Compound & Symmetry & System & Method & Result & experiment \\
\hline
trigonal CsRb$_{2}$I$_{3}$ & P-3m1 & - & PBEsol0 & calculated minimum direct energy gap 5.501 eV; isotropic shear modulus μ (Hill approximation) 5.14 GPa; modulus of elasticity (Hill average) 13.33 GPa; C$_{11}$ 17.43 GPa; C$_{12}$ 5.98 GPa; C$_{13}$ 9.14 GPa & - \\
rhombohedral HfNbC$_{2}$ & R3m & - & MS2 & DOS within ~0.2 eV of E$_{F}$ 0.510 states/eV per atom; average v$_{F}$ 3.059 10⁵ m/s & - \\
clausthalite (PbSe) & - & - & r²SCAN+rVV10 & calculated energy gap 0.6 eV & band gap = 0.27 eV (powder, diffuse reflectance) \\
trigonal BaFeSO$_{6}$ & P312 & - & r²SCAN+rVV10 & volume per atom 12 Å³ per atom & - \\
Cd5S3Se2 & Immm & - & vdW-DF3-opt1 & DOS within ~0.2 eV of E$_{F}$ 0.219 states/eV per atom & - \\
tetragonal Zr$_{2}$Ta$_{2}$Rh & I4/mmm & - & PBEsol & B$_{0}$ 167 GPa & - \\
tetragonal Ti$_{2}$O & P4$_{2}$/mnm & same cell size and shape as Zr$_{2}$O & optB88-vdW+U & DOS within ~0.2 eV of E$_{F}$ 0.944 states/eV per atom & - \\
trigonal CoCu$_{2}$Ag$_{2}$ & P3m1 & P = 16 GPa & HISS & volume per atom 14 Å³ per atom & - \\